Simulation summary

1. SrCo2GeP [#42], Fmm2 ordered phase: LDA calculated band gap 0.0 eV
2. Sn2Si4GeC [#6], at p = 1.5 GPa: HSE06 calculated band gap 0.0 eV
3. SrCaSnPbTe4 [P2/m]: BLYP calculated band gap 1.4 eV
4. Rb2GeBr4 [#139], in the unit cell of Cs2GeBr4: HSE06 calculated band gap 1.9 eV
5. SBN50 [#10], -1.2% biaxial strain parallel to (100): DSH calculated band gap 5.2 eV; vs measured: unstrained Sr0.5Ba0.5Nb2O6 (tetragonal tungsten bronze, P4bm): band gap 3.26 eV (ceramic, spectroscopic ellipsometry)
6. Sc2Co4SnGe [#129], in the unit cell of Sc2Ir4SnGe: r2SCAN calculated band gap 0.0 eV
7. Rh5Co [#10], magnetic configuration: parallel: r2SCAN calculated band gap 0.0 eV
8. Nb2WReS8 [#25]: r2SCAN+rVV10 calculated band gap 0.0 eV
9. Ti2Te3 [#148], +1.5% biaxial strain parallel to (10-10): HSE06 calculated band gap 0.0 eV
10. Cd4PbS3Te2 [Cm], on the lattice of Cd4HgS3Te2: HSE06 calculated band gap 1.8 eV
11. Sn3Cd3SSe5 [#156], in the unit cell of Pb3Cd3SSe5: HSE12s calculated band gap 1.0 eV
12. InCu7O4 [#12]: AM05 calculated band gap 0.4 eV
13. K2BaMnV2O8 [#164], +1% biaxial strain parallel to (11-20): HSE12 calculated band gap 4.5 eV
14. NbPtSTe3 [#156]: LDA (VWN) calculated band gap 0.0 eV
15. chalcopyrite CuAlSe2 [I-42d], +0.5% uniaxial strain along [001]: HSE06 calculated band gap 2.3 eV; vs measured: unstrained CuAlSe2 (chalcopyrite, I-42d): band gap 2.67 eV (298 K)
16. MnRuRhGa [#160], at p = 6 GPa: HSE06 calculated band gap 0.0 eV
17. inverse perovskite Sc3InN: HSE06 calculated band gap 0.0 eV
18. SnS2 [R-3m]: r2SCAN+rVV10 calculated band gap 1.6 eV; vs measured: SnS2 (hexagonal, P-3m1): band gap 2.3 eV
19. LiTiRhGe [#216]: HSE06 calculated band gap 1.9 eV
20. Al2Ga2S5Se [C2], +1.5% biaxial strain in the (001) plane: PBEsol calculated band gap 1.1 eV
21. α-lead(II) oxide, uniaxially strained by +1% along [110]: HSE06 calculated band gap 1.9 eV; vs measured: unstrained PbO (tetragonal, P4/nmm): band gap 1.9 eV (indirect)
22. SnSc6Te10 [#166], -1.5% biaxial strain parallel to (0001): HSE06+D3 calculated band gap 0.6 eV
23. Ba2CuO2Cl2 [I4/mmm]: PBEsol+DMFT calculated band gap 1.4 eV
24. K2MnCl4Br2 [#139], uniaxially strained by +2.4% along [001]: HSE06 calculated band gap 1.4 eV
25. CdPbSSe [#160]: HSE06 calculated band gap 1.6 eV
26. CdTl4P4Se [#160], uniaxially strained by +1.2% along [1-100]: BEEF-vdW calculated band gap 0.0 eV
27. Y4Ag3Zn [P4/mmm]: r2SCAN calculated band gap 0.0 eV
28. Ni2CoIn2 [P3m1]: PBEsol calculated band gap 0.0 eV
29. SrCu2TiS4 [#23], at p = 3 GPa: evGW@r2SCAN calculated band gap 1.2 eV
30. silica [#182], uniaxial [0001] strain of -2.4%, laterally clamped: HSE06 calculated band gap 7.3 eV; vs measured: unstrained SiO2 (amorphous, fused silica): band gap 9.0 eV (298 K)
31. SiGe3N4O2 [#1], +4.5% biaxial strain parallel to (001): HSE06 calculated band gap 4.3 eV
32. Pb5Sn2Se7 [#71]: LDA (remark: doubtful: the gap is so narrow that the bands may be crossed or inverted) calculated band gap 0.0 eV